Calculations on NbON in I41md with optB86b-vdW yield a formation energy per atom of -1.83 eV per atom.
With r2SCAN+rVV10, we obtain for tetragonal tin(IV) fluoride in #139 a formation energy per atom of -2.67 eV per atom. When SnF4 (I4/mmm) is measured, the formation enthalpy is -1171 kJ/mol, or -2.428 eV/atom.
With r2SCAN meta-GGA, we obtain for Rh6PbSbAs3 in P-6m2 a formation energy per atom of -0.43 eV per atom.
With r2SCAN meta-GGA, we obtain for tetragonal thallium indium diselenide a formation energy per atom of -0.68 eV per atom.
Calculations on monoclinic Ca3(SeO3)2Cl2 in #12 with r2SCAN meta-GGA yield a formation energy per atom of -2.18 eV per atom.
Calculations on monoclinic Li2TiS3 in #15 with r2SCAN+rVV10 yield a formation energy per atom of -1.57 eV per atom.
With r2SCAN meta-GGA, we obtain for rhombohedral Li2Mg2Ga5Al in #160 a formation energy per atom of -0.22 eV per atom.
Calculations on KCu4As2 in R-3m with r2SCAN meta-GGA yield a formation energy per atom of -0.23 eV per atom.
Calculations on monoclinic K4HfTe3Cl2 in #12 with r2SCAN+rVV10 yield a formation energy per atom of -1.62 eV per atom.
With r2SCAN meta-GGA, we obtain for orthorhombic UCoC2 in #38 (ISPIN = 1) a formation energy per atom of -0.01 eV per atom.
Calculations on tetragonal SrCaZr2O6 in #105 with r2SCAN meta-GGA yield a formation energy per atom of -3.59 eV per atom.
Calculations on trigonal HfSb2O6 in #143 with r2SCAN+D4 yield a formation energy per atom of -2.15 eV per atom.
With r2SCAN meta-GGA, we obtain for tetragonal CaCuN in #131 a formation energy per atom of -0.65 eV per atom.
With r2SCAN+rVV10, we obtain for SnCSb in P-3m1 a formation energy per atom of 0.06 eV per atom.
Calculations on cubic Rb2SBr6 in #225 with r2SCAN+rVV10 yield a formation energy per atom of -0.94 eV per atom.
Calculations on InBF4 in I41/amd with r2SCAN+rVV10 yield a formation energy per atom of -2.73 eV per atom.